- chalcopyrite MgP2Si: DD-RSH-CAM theoretical electronic band gap 2.18 eV [experiment: band gap 2.34 eV (chalcopyrite, UV-vis-NIR transmittance)]
- tau-B6Co23, (110)-oriented surface: r2SCAN meta-GGA specific surface energy 2.64 J m⁻²
- SbScTe3 (space group R3m), gap: HSE06, wavelength: 589, thickness: 500: r2SCAN with independent particles and HSE06's gap, where absorption reaches 1 per μm (remark: by direct transitions alone, 0.08 eV above the indirect gap) photon energy at which the absorption coefficient reaches 1 μm⁻¹ 1.02 eV
- GaSbTeZn (space group R3m): r2SCAN+rVV10 G 30 GPa, Young's modulus of elasticity 76 GPa